First-principles data

Q: What does GFN1-xTB (tight binding) give for SnSi5C6 [P3m1]?
A: The calculated smallest direct gap is 2.543 eV.

Q: What does LDA give for TiHgO2Cl2 [Pmm2]?
A: The calculated smallest direct gap is 1.744 eV.

Q: What does PBE+D3(BJ) give for alpha-beryllium iodide?
A: The calculated smallest direct gap is 4.010 eV.

Q: What does GGA-PBEsol give for ordered Ga0.75Al0.25N [Pm] (under 10 GPa pressure)?
A: The calculated smallest direct gap is 2.710 eV.
Measurements on Ga0.75Al0.25N (alloy, P63mc) find a band gap of 3.95 eV (film, 106 nm, 300 K, spectroscopic ellipsometry).

Task: estimate the PBE0 result for cubic gallium antimonide.
Answer: calculated smallest direct gap 1.597 eV
Experiment gives it a band gap of 0.8 eV (80 K, optical absorption edge).

Task: estimate the GFN1-xTB (tight binding) result for GeSi2 [I-4m2].
Answer: calculated smallest direct gap 0.560 eV

Task: estimate the HSE06 result for titanium dioxide-II (+3% equibiaxial strain in (010)).
Answer: calculated smallest direct gap 3.664 eV
In experiments on unstrained TiO2 (anatase, I41/amd), the smallest direct gap is 3.98 eV (experiment quoted from earlier work).

Task: estimate the HSE06 result for MgPbS2 [R3m].
Answer: calculated smallest direct gap 2.449 eV

Task: estimate the GW (G₀W₀@PBE) result for CuPt-ordered Ga0.5Al0.5As [R3m] (+3.6% axial strain in the [0001] direction).
Answer: calculated smallest direct gap 1.481 eV

Task: estimate the GGA-PBE result for 3C-silicon carbide.
Answer: calculated smallest direct gap 4.527 eV
In experiments on it, the smallest direct gap is 6.0 eV (3C, 298 K).

Task: estimate the HSE06+D3(BJ) result for LaScTa2S8 [Cm].
Answer: calculated smallest direct gap 1.695 eV

Q: What does PBE0@PBE give for beta-tridymite silica (-2.4% equibiaxial strain in (0001))?
A: The calculated smallest direct gap is 7.813 eV.
Experiment gives unstrained SiO2 (P42/mnm) an optical gap of 8.75 eV (single crystal, 290 K, optical absorption threshold).